Simulation summary

Nb3Cu2Al4 [C2/m, No. 12] was studied in PET-OMAD-S (machine-learned potential), where its volume equals 15.2 Å³ per atom.
YZn4Ga2 [Cmmm] (at 5 GPa) was studied in r2SCAN+SOC, where its volume equals 16.0 Å³ per atom.
LaW2Si2C [P4/mmm, No. 123] was studied in rVV10, where its volume equals 16.7 Å³ per atom.
TaRhAl5 [P4/mmm, No. 123] was studied in PBEsol, where its volume equals 16.0 Å³ per atom.
Within r2SCAN, Sr3MoO6 [C2/m, No. 12] (at a pressure of 10 GPa) is found to have a volume of 13.8 Å³ per atom.
PoPBr [P3m1, No. 156] was studied in HSE06+D3(BJ), where its volume equals 25.5 Å³ per atom.
Within r2SCAN+SOC, La6In2AlGe [F222, No. 22] is found to have a volume of 30.5 Å³ per atom.
NaLuTe2 [R-3m, No. 166] was studied in PBEsol+U, where its volume equals 29.7 Å³ per atom.
SiN [Pnnm] (at 8 GPa) was studied in PBEsol, where its volume equals 11.8 Å³ per atom.
Sr4Pd8Bi3Sb [Fmm2, No. 42] (biaxial ε∥ = +3%, (010) plane) was studied in PET-OMAD-S (machine-learned potential), where its volume equals 24.4 Å³ per atom.
Ga6PAs5 [C2, No. 5] (uniaxial [100] strain of +2%) was studied in PBEsol, where its volume equals 22.4 Å³ per atom.
Experiment gives Ti3Ni4 (R-3) a volume of 13.03 Å³/atom (293 K, diffraction). Ti3Ni4 [R-3, No. 148] was studied in MEAM (force field), where its volume equals 13.2 Å³ per atom.
Within SCAN+rVV10, Rb2NaSmCl6 [Fm-3m] is found to have a volume of 29.8 Å³ per atom.
WMnAs [P4/nmm, No. 129] was studied in revTPSS (remark: not the ground state), where its volume equals 15.6 Å³ per atom.
Within LDA, CH3Cl [P21/c, No. 14] (at a pressure of 2 GPa) is found to have a volume of 9.2 Å³ per atom.
Ca2MgPt4Ge3 [P-4m2, No. 115] (biaxial ε∥ = -2%, (110) plane) was studied in PET-OMat-S (machine-learned potential), where its volume equals 19.3 Å³ per atom.
ScTa2Al4 [I4/mmm, No. 139] was studied in r2SCAN, where its volume equals 17.6 Å³ per atom.
In2Ga3As5 [Imm2, No. 44] (biaxial ε∥ = +2%, (001) plane) was studied in GFN1-xTB (tight binding), where its volume equals 25.0 Å³ per atom.
Pb5SnS5Se [Pm] (+2% uniaxial strain along [100]) was studied in r2SCAN, where its volume equals 27.2 Å³ per atom.
Within PET-OMat-S (machine-learned potential), WPt4Cu3 [I4/mmm, No. 139] is found to have a volume of 14.3 Å³ per atom.
Ga3Al2N2As3 [Cm, No. 8] was studied in PBEsol, where its volume equals 17.2 Å³ per atom.
Within rVV10, BiCrBr6 [C2] is found to have a volume of 31.5 Å³ per atom.
Within PBEsol, YPd2Al [P63/mmc, No. 194] (biaxial ε∥ = +2%, (0001) plane) is found to have a volume of 18.7 Å³ per atom.
Within PBEsol, AuGaSe2 [R-3m, No. 166] is found to have a volume of 23.3 Å³ per atom.